DFT results

- H<sub>2</sub>InI<sub>5</sub> (space group P1, no. 1): PBEsol+D3(BJ) calculated energy band gap 1.7 eV
- CuInAg (space group P21/m): PBEsol density ρ 9.623 g/cm3, mean nearest-neighbour (NN) spacing 2.695 Å, lattice parameter a 4.154 Å, b-axis length 4.184 Å, lattice parameter c 6.044 Å, conventional-cell β 109.9 deg
- HfMoCN (space group P31m): AM05 electronic density of states near the Fermi level (within about 0.4 eV) 0.431 states/eV per atom
- CaLaPd<sub>6</sub>Au<sub>4</sub> (space group Immm, no. 71): MACE-MPA-0 (machine-learned potential) E<sub>form</sub> -0.5 eV per atom
- AlN (space group R3m, no. 160), +0.8% uniaxial strain along [0001]: PBEsol atomic volume 11 A^3/atom; vs experiment: unstrained AlN (P63mc): volume = 10.43 Å³/atom (diffraction)
- NiPtCu<sub>2</sub> (space group C2/m, no. 12): SevenNet-0 (machine-learned potential) ω<sub>max</sub>(Γ) of the simulation cell 284.7 1/cm
- AlB<sub>4</sub>N<sub>3</sub>P<sub>2</sub> (space group Cm, no. 8): SOGGA atomic volume 9 A^3/atom
- Pb2Mg2SeSTe2 (space group Pm): r2SCAN atomic volume 27 A^3/atom
- PbGe<sub>5</sub>P<sub>6</sub> (space group Cm, no. 8): r2SCAN+D3(BJ) mean Pb-site bond distance (CN = 4) 2.615 Å
- NiPt<sub>5</sub>Cu<sub>4</sub>Ga<sub>2</sub> (space group C2/m, no. 12): SOGGA electronic density of states near the Fermi level (within about 0.4 eV) 0.456 states/eV per atom
- anatase-type TaNO, +1.5% biaxial strain in the (001) plane: r2SCAN lattice parameter a 3.966 Å, lattice parameter c 10.07 Å, density ρ 8.845 g/cm3, mean nearest-neighbour (NN) spacing 1.951 Å, minimum distance from N to its nearest neighbors 1.930 Å, d<sub>max</sub> from N to its first coordination shell 2.068 Å
- Mo4As7P (space group P3m1): SCAN (remark: doubtful: it includes the strain energy of another functional's geometry) enthalpy of mixing ΔH<sub>mix</sub> from the P-6m2 end members MoAs<sub>2</sub> and MoP<sub>2</sub> 6.646 meV atom⁻¹